Calculated properties

compound & space group & case & experiment & theory & V/N [A^3/atom] \\
\hline
AlMo5 & Cmmm & - & - & SevenNet-l3i5 (machine-learned potential) & 16 \\
rhombohedral Cu3 Hg2 S5 & R3m, no. 160 & - & - & r2SCAN+D4 & 20 \\
monoclinic Bi1 Sb3 Te6 & Pm, no. 6 & - & - & rVV10 & 35 \\
α-germanium telluride & R3m, no. 160 & - & GeTe (Fm-3m): volume = 27.27 Å³/atom (diffraction) & DFT-HSE06 & 28 \\
triclinic ordered NbOI0.5Br1.5 & P1, no. 1 & uniaxial strain ∥ [010]: +1% & - & r2SCAN+D3(BJ) & 24 \\
orthorhombic N2 O1 Ta1 Y1 & Pmc21, no. 26 & - & - & PET-OMat-S (machine-learned potential) & 13 \\
tetradymite-type Bi2Se2Te & - & - & volume = 29.43 Å³/atom (diffraction) & rVV10 & 32 \\
orthorhombic Br2 Cl1 Cs1 Pb1 & Cmc21, no. 36 & - & - & DFT-HSE06 & 38 \\
β-silicon nitride & - & - & volume = 10.40 Å³/atom (295 K, diffraction) & GFN1-xTB (tight binding) & 11 \\
tetragonal Al1 Mg1 Zr2 & P4/mmm, no. 123 & - & - & PET-OMAD-S (machine-learned potential) & 20 \\
Li2BF5 & I41/amd & - & - & DFT-r2SCAN & 10 \\
MgGeAsP & I212121 & - & - & r2SCAN+D3(BJ) & 23 \\